Benchmark for Cs2S5 (P212121)

Volume
- calculated, r2SCAN+rVV10: 31.23 Å³/atom
- expt.: 31.99 Å³/atom (diffraction)

Density
- calculated, r2SCAN+rVV10: 3.24 g/cm³
- expt.: 3.15 g/cm³ (orthorhombic)
- expt.: 3.19 g/cm³